First-principles data

We ran HSE06 on Al<sub>3</sub>LaO<sub>6</sub> (space group C2/m, no. 12) and found that its calculated direct band gap is 5.99 eV.
We ran HSE06 on Cs<sub>3</sub>Rb<sub>6</sub>Re<sub>12</sub>SeTe<sub>29</sub>Tl<sub>3</sub> (space group R3, no. 146) and found that its calculated direct band gap is 1.65 eV.
When Ba2CuWO6 (space group Cmc21) is calculated with r2SCAN+U, the calculated direct band gap is 2.25 eV.
We ran HSE06 on As<sub>2</sub>O<sub>2</sub>S (space group P2<sub>1</sub>/c, no. 14) and found that its calculated direct band gap is 3.73 eV.
When BaGeO<sub>6</sub>Te (space group P312, no. 149) is calculated with HSE06, the calculated direct band gap is 5.19 eV.
When Ni4Nb2O9 (space group P-3c1) is calculated with r2SCAN+U, the calculated direct band gap is 3.16 eV.
In the lab, MoO3 (orthorhombic alpha-MoO3, Pnma) shows a smallest direct gap of 3.2 eV (nanostructure, diffuse reflectance spectroscopy). We ran HSE06 on ε-molybdenum(VI) oxide and found that its calculated direct band gap is 4.26 eV.
Measurements on ZnS (phase not stated) find a density of 4.08 g/cm³ (CVD). Measurements on ZnS (zinc blende, F-43m) find a band gap of 3.7 eV. When ZnS (zinc sulphide) (space group Pa-3, no. 205) is calculated with HSE06, the calculated direct band gap is 2.31 eV, the volumetric mass density is 4.38 g/cm3 and the formation energy ΔE<sub>cp</sub> relative to the most competing phases is 157 meV per atom.
When Cu<sub>2</sub>O<sub>3</sub>Sr (space group Cmmm, no. 65) is calculated with r2SCAN+U+rVV10, the calculated direct band gap is 1.92 eV.
When Ga3AlP4 (space group I-42m) is calculated with HSE06, the calculated direct band gap is 2.31 eV, the volumetric mass density is 3.66 g/cm3 and the formation energy ΔE<sub>cp</sub> relative to the most competing phases is 4 meV per atom.
Experimentally, LiVO3 (C2/c) has a band gap of 3.1 eV (powder, 295 K, diffuse reflectance). When LiVO3 (space group R3c) is calculated with HSE06, the calculated direct band gap is 4.08 eV.
When B<sub>3</sub>O<sub>8</sub>Ti<sub>2</sub> (space group C2, no. 5) is calculated with r2SCAN+U, the calculated direct band gap is 1.11 eV.